When CoFe2O4 (Fd-3m) is measured, the formation enthalpy is -1088.7 kJ/mol (cubic, 298 K). CoFe2O4 in Fd-3m was studied in DFT-PBE (remark: doubtful: it includes the strain energy of another functional's geometry), where its heat of formation equals -1.17 eV/atom.

Within DFT-r2SCAN, MnRhP4 (manganese rhodium phosphide) in P2/m is found to have a density of electronic states g(E) within roughly 0.4 eV on either side of the Fermi level of 0.249 states/eV per atom, a spin polarization around the Fermi energy of -32.31 % and a maximum site-projected spin moment of 0.260 Bohr magnetons.

Experimentally, undoped OZn (phase not stated) has a band gap of 3.4 eV (Zn-excess phosphor). Within PW91, neutral interstitial oxygen in B1 OZn (calculated in a cell of 32 atoms) is found to have a calculated largest eigenvalue gap in the neighborhood of the Fermi level of 1.028 eV and a calculated energy gap between occupied and unoccupied states of 1.028 eV.

In the lab, La2O3 (C-form, Ia-3) shows an optical gap of 5.6 eV (film, onset of strong absorption, UV absorption edge). Within PBE+D4, a (0001)-oriented surface of A-La2O3 (12.4 Å slab) is found to have a calculated min. direct gap of 4.113 eV.

Within optB88-vdW, antimony incorporated on the niobium sublattice (next to 4 S and 2 Se) in NbSSe3W in Pmm2 (site fraction 1/4) (remark: doubtful: the cells may differ in a second way, such as a distortion that only some of them made, so their differences needn't come from the stated change) is found to have a density of electronic states g(E) within roughly 0.4 eV on either side of the Fermi level of 0.392 states/eV per atom.

Neutral antisite germanium on the silicon sublattice in ordered HfVGe0.5Si0.5 in P4mm (24-atom simulation cell, with respect to the elemental phases) was studied in DFT-PBEsol, where its formation enthalpy equals 0.31 eV.

Within PBE+D3(BJ), CSSiZn in R3m is found to have a density of electronic states g(E) within roughly 0.2 eV on either side of the Fermi level of 0.225 states/eV per atom and a mean Fermi velocity ⟨vF⟩ of 3.369 10⁵ m/s.

Phosphorus incorporated on the selenium sublattice in ordered Mg0.5Cd0.5S0.5Se0.5 in Pmm2 (site fraction 1/8) was studied in DFT-PBEsol, where its net μ_spin per cell equals 1 Bohr magnetons and its maximum site-projected spin moment equals 0.274 Bohr magnetons.

A (010)-oriented surface of ordered Ta0.5Nb0.5As0.5P0.5 in Imm2 (6.8 Å slab) was studied in DFT-PBE, where its density of electronic states g(E) within roughly 0.2 eV on either side of the Fermi level equals 0.592 states/eV per atom.

Within DFT-PBE, a (010)-oriented surface of CoNiCu intermetallic in Imm2 (8.8 Å slab) is found to have an electron work function of 4.44 eV.

Within MACE-MPA-0 (machine-learned potential), a (110)-oriented surface of PtCdPb intermetallic in F-43m (9.2 Å slab) is found to have a surface energy σ of 0.53 J m⁻².

A sheet of Nb3MoO8 (niobium molybdenum oxide) was studied in optB88-vdW, where its calculated energy gap equals 0.00 eV.

A sheet of FeOCl-type BrNZr (3-layer stack) was studied in PBE+D3(BJ), where its cleaving energy equals 0.26 J m⁻².

Within DFT-r2SCAN, a (010)-oriented surface of RuAs4 (ruthenium arsenide) in P2_1/c (10.2 Å slab) is found to have an average distance from each atom to its closest neighbor of 2.422 Å, a film thickness measured between the outermost atomic centers of 9.573 Å and a minimum atomic pair distance r_min of 2.351 Å.

Within rev-vdW-DF2, W2MoS6 in Cm (remark: doubtful: it includes the strain energy of another functional's geometry) is found to have a heat of formation of -1.03 eV/atom.

Within DFT-r2SCAN, ordered Na0.25Li0.75NbO3 in C2 is found to have a heat of formation of -2.74 eV/atom.

Within DFT-PBE, Ge substituting for P (next to 1 Si and 3 Zn) in ZnSiP2 in R3m (1 in 14) (remark: doubtful: it includes the strain energy of another functional's geometry) is found to have a substitution energy E_sub of 1.87 eV.

RuCo3Ni2 intermetallic in Pmmm was studied in DFT (LDA), where its density of electronic states g(E) within roughly 0.2 eV on either side of the Fermi level equals 1.393 states/eV per atom, its spin polarization around the Fermi energy equals -24.16 % and its maximum site-projected spin moment equals 1.591 Bohr magnetons.

Experiment gives NiBr2 (R-3m) a band gap of 3.5 eV (single crystal, 100 K, photoconductivity). NiBr2 (nickel bromide) in R-3m was studied in DFT (LDA), where its calculated energy gap equals 0.23 eV.

Within RPBE, the (110) surface of MoCoSi in F-43m (9.7 Å film) (remark: doubtful: it includes the strain energy of another functional's geometry) is found to have a surface energy σ of 1.74 J m⁻².

A sheet of SeTeW in P-3m1 (2-layer stack) was studied in DFT-r2SCAN (remark: doubtful), where its ionization potential (IP) equals 5.50 eV.

Within DFT-PBE, Ag substituting for Hg in HgMnO3 in Pm-3m (25% Ag) is found to have a net μ_spin per cell of 11.04 Bohr magnetons and a maximum site-projected spin moment of 2.259 Bohr magnetons.

Within DFT-r2SCAN, KLiAgI3 in Pmm2 is found to have a calculated largest eigenvalue gap in the neighborhood of the Fermi level of 3.120 eV and a calculated energy gap between occupied and unoccupied states of 3.120 eV.

A (010)-oriented surface of Ge2N2O in Cmc2_1 (11.6 Å slab) was studied in PET-OMat-S (machine-learned potential), where its surface energy σ equals 1.46 J m⁻².